monoclinic ordered Ge0.5Sn1.5SiN4 [C2, no. 5], +0.75% biaxial strain in the (001) plane by GGA-PBEsol -> a 9.834 angstrom, unit cell dimension b 7.192 angstrom, c 6.810 angstrom, mass density 5.693 g/cc, ⟨d_NN⟩ 1.819 angstrom, shortest Sn nearest-neighbour distance 2.017 angstrom
orthorhombic AuNi3 [Pmmm, no. 47] by DFT-LDA -> volume per atom 11.8 Å3/atom
fergusonite lanthanum niobate [C2/c, no. 15] by HSE06@PBE -> calculated lowest direct bandgap 5.791 eV; vs experimental value: optical gap 4.35 eV (from a fit that allows for excitons, at an unstated temperature, by diffuse reflectance, on a powder)
SrZnVF7 [C2] by PBE+U -> volume per atom 13.6 Å3/atom
Pt2Si [I4/mmm], +1% uniaxial strain along [001] by GGA-PBE -> a 3.957 angstrom, c 6.078 angstrom, mass density 14.60 g/cc, ⟨d_NN⟩ 2.494 angstrom, shortest Si nearest-neighbour distance 2.494 angstrom, distance from Si to its farthest first-shell neighbor 2.494 angstrom; vs experimental value: unstrained Pt2Si (I4/mmm): density 16.268 g/cm³ (X-ray); unstrained Pt2Si (ZrH2 type, I4/mmm): a = 3.93, c = 5.92 Å
TaAsCl, isolated sheet, +3.2% uniaxial strain along a shortest lattice vector by GGA-PBEsol (remark: doubtful: the cells may differ in a second way, such as a distortion that only some of them made, so their differences needn't come from the stated change; without LO-TO splitting) -> top zone-centre optical mode 312 cm⁻¹
BiSbO4 [Cmmm], at 8 GPa by HSE06@PBE -> calculated lowest direct bandgap 3.155 eV
CaIn [Pm-3m], -2% uniaxial strain along [111] by r²SCAN -> density of states within about 0.2 eV of the Fermi energy 0.439 states/eV per atom, Fermi velocity averaged over the Fermi surface 9.582 10⁵ m/s, strain energy 3.322 meV/atom, tension-positive uniaxial stress -1.901 GPa
hexagonal HfMoN2 [P-6m2, no. 187] by PET-OMAD-S (machine-learned potential) -> heat of formation -1.08 eV atom⁻¹
tetragonal BiPb2SbO6 [P4/mmm, no. 123], at 4 GPa by r²SCAN -> density of states within about 0.2 eV of the Fermi energy 0.079 states/eV per atom
rhombohedral perovskite lanthanum chromium oxide by PW91 -> net spin moment 0.00 μB/atom
trigonal Ta3Co2NiSi3 [P3m1, no. 156] by r²SCAN -> calculated band-gap energy 0.00 eV